Computed values

Crystal; Symmetry; System; experiment; Functional; Remark; Result
orthorhombic ZrNiInSe3; Cmcm, no. 63; substitutional Mn impurity at the Ni site, 1 of 6 replaced; -; r²SCAN+rVV10; doubtful: the cells may differ in a second way, such as a distortion that only some of them made, so their differences needn't come from the stated change; DOS within ~0.4 eV of E_F 0.322 states/eV per atom
tetragonal SrPtGa6; P4/mmm, no. 123; -; -; MGGAC; -; DOS within ~0.4 eV of E_F 0.264 states/eV per atom
monoclinic In2Pd4SnSbBi2; Cm, no. 8; -; -; SOGGA; -; "DOS within ~0.4 eV of E_F 0.384 states/eV per atom; formation energy referenced to the C2/m phases of InPd2SnBi and InPd2SbBi 0.049 meV per atom"
TiSi2; P3212; Mg substituting for Si, 1 in 18; -; hybrid DFT (HSE06); -; DOS within ~0.4 eV of E_F 0.359 states/eV per atom
hexagonal Ti3AlN2; P63/mmc, no. 194; substitutional Mo impurity at the Ti site (6-fold site), 1 of 24 replaced; -; DFT (PBEsol); -; DOS within ~0.4 eV of E_F 0.450 states/eV per atom
RuCoNiAl3; P3m1; Pb substituting for Al (next to 6 Al, 3 Co, 2 Ni and 3 Ru), 1 in 18; -; DFT (r2SCAN); -; DOS within ~0.4 eV of E_F 0.471 states/eV per atom
tetragonal Cu4Zn3; I4/mmm, no. 139; substitutional Mg impurity at the Zn site (next to 6 Cu and 8 Zn), 1 of 15 replaced; -; r²SCAN+rVV10; -; DOS within ~0.4 eV of E_F 0.252 states/eV per atom
Sc6Pd5In; C2/m; neutral Pd vacancy (site 3 of 3), 24-atom cell; -; rev-vdW-DF2; -; DOS within ~0.4 eV of E_F 0.782 states/eV per atom
rhombohedral RuNi3Si4; R3, no. 146; neutral interstitial O atom, supercell of 32 atoms; -; AM05; -; DOS within ~0.4 eV of E_F 0.268 states/eV per atom
orthorhombic Pt5AuZn2; Pbam, no. 55; neutral antisite Zn on the Pt sublattice (site 3 of 3), supercell of 32 atoms; -; hybrid DFT (HSE06); -; DOS within ~0.4 eV of E_F 0.523 states/eV per atom
CsCl-type RhIn; -; -; -; DFT (LDA); -; DOS within ~0.4 eV of E_F 0.497 states/eV per atom
cubic W6IrCo; Pm-3, no. 200; neutral antisite Co on the Ir sublattice, supercell of 32 atoms; -; MS-B86bl; -; "DOS within ~0.4 eV of E_F 0.924 states/eV per atom; spin polarisation in the vicinity of the Fermi level -10.82 %; net μ_spin per cell 9.096 μB; largest atomic spin magnetic moment 1.431 μB"
orthorhombic MnFe2Ge3; Cmmm, no. 65; substitutional Al impurity at the Ge site (site 2 of 2), 1 of 18 replaced; -; DFT (LDA); -; "DOS within ~0.4 eV of E_F 0.691 states/eV per atom; spin polarisation in the vicinity of the Fermi level -32.74 %; net μ_spin per cell 30.71 μB; largest atomic spin magnetic moment 2.369 μB"
tetragonal YCuMnGe2; I-4m2, no. 119; neutral Mn vacancy defect, supercell of 25 atoms; -; HSE12s; -; "DOS within ~0.4 eV of E_F 0.284 states/eV per atom; spin polarisation in the vicinity of the Fermi level -30.02 %; net μ_spin per cell 17.21 μB; largest atomic spin magnetic moment 4.264 μB"
Ta3GeN; Cmcm; -; -; r²SCAN+SOC; -; DOS within ~0.4 eV of E_F 0.400 states/eV per atom
tetragonal Zr4NbZn5; P4/mmm, no. 123; neutral Zn vacancy defect (site 2 of 3), supercell of 40 atoms; -; vdW-DF2; -; DOS within ~0.4 eV of E_F 0.667 states/eV per atom
monoclinic Hf2Zr3C5; C2/m, no. 12; -; -; hybrid DFT (HSE06); -; DOS within ~0.4 eV of E_F 0.104 states/eV per atom
TiNbSi2As2; P4mm; Mn substituting for Ti, 1 in 4; -; DFT (r2SCAN); -; "DOS within ~0.4 eV of E_F 0.306 states/eV per atom; spin polarisation in the vicinity of the Fermi level 5.96 %; net μ_spin per cell 2.23 μB; largest atomic spin magnetic moment 2.907 μB"
Zr2PtGe2; P4/mbm; neutral Pt-on-Ge antisite, 30-atom cell; -; DFT (PBEsol); doubtful: the average over energy may be far from the value at the Fermi level itself, and can even change the other way; DOS within ~0.4 eV of E_F 0.471 states/eV per atom
trigonal Ge9Si2C; P3m1, no. 156; -; -; r²SCAN+rVV10; -; DOS within ~0.4 eV of E_F 0.079 states/eV per atom
Ga2Al3N4P; R3m; neutral N vacancy (site 2 of 4), 30-atom cell; -; DFT (PBEsol); doubtful: it relaxed to a cell whose proportions differ from the given one's by over 8%; DOS within ~0.4 eV of E_F 0.153 states/eV per atom
trigonal InGa2AsSb2; P3m1, no. 156; -; -; DFT (LDA); -; DOS within ~0.4 eV of E_F 0.103 states/eV per atom
tetragonal RbMnAs; P4/nmm, no. 129; -; ordered moment 4.05 μB (for Mn, at 10.6 K, by neutron diffraction); DFT (LDA); -; "DOS within ~0.4 eV of E_F 0.403 states/eV per atom; largest atomic spin magnetic moment 3.662 μB"
monoclinic Zr2Ti3Si4; P21/c, no. 14; substitutional Ge impurity at the Si site (next to 1 Si, 5 Ti and 3 Zr), 1 of 16 replaced; -; hybrid DFT (HSE06); -; DOS within ~0.4 eV of E_F 0.457 states/eV per atom